Calculated properties

Ca1 F6 Rb2 Zn1 [Fm-3m] | HSE06 | computed energy band gap 7.9 eV
Pb3 S1 Sn1 Te3 [R3m], under uniaxial strain of -1% in the [0001] direction | r2SCAN | lowest q = 0 optical phonon frequency ν_opt (minus sign if imaginary) -26.55 1/cm
scheelite-type lutetium orthovanadate [I4_1/a], (110)-plane biaxial strain: +2.4% | SevenNet-0 (machine-learned potential) | strain-induced change in total energy 8.201 meV atom⁻¹ | average in-plane normal stress (+ tensile, − compressive) 4.677 GPa
InSbNAs [R3m] | MACE-MPA-0 (machine-learned potential) (remark: without LO-TO splitting) | ω_max(Γ) 444 1/cm
Mg1 Se4 Tl2 [R-3m] | r²SCAN+D3(BJ) (remark: without LO-TO splitting) | ω_max(Γ) 253 1/cm
Bi1 K1 La1 Rb1 Se4 [P2/m] | vdW-DF3-opt1 (remark: doubtful) | m_h* (harmonic average over directions) 0.845 m_e
C3 Si2 Ti1 [Pmm2] | PET-OMAD-S (machine-learned potential) | atomic volume 11 Å^3/atom
V1 Zn3 [Fmmm] | MACE-MPA-0 (machine-learned potential) | atomic volume 14 Å^3/atom; vs experiment: V1 Zn3 (Pm-3m): volume 14.24 Å³/atom (diffraction)
Au1 Hf1 Mo1 Zr1 [P4mm] | optB86b-vdW | near-Fermi-level density of states (DOS, window half-width ≈ 0.2 eV) 0.758 states/eV per atom | avg. Fermi velocity v_F 4.123 10⁵ m/s
Ge4Sn [C2/m] | PBEsol | near-Fermi-level density of states (DOS, window half-width ≈ 0.2 eV) 0.042 states/eV per atom
Mg1 O8 S2 Sr1 [R-3] | G0W0+BSE | binding energy of the lowest zero-momentum exciton 1.241 eV | lowest dipole-allowed exciton energy 8.577 eV | RI at 589 nm (incl. excitons) 1.648
MgHgO2 [R-3m] | MACE-MPA-0 (machine-learned potential) | polycrystalline shear modulus in the Voigt-Reuss-Hill approximation 29.76 GPa | Young's modulus (Voigt–Reuss–Hill average) 80.16 GPa | c11 127.8 GPa | c12 39.74 GPa | c13 45.19 GPa | c33 341.7 GPa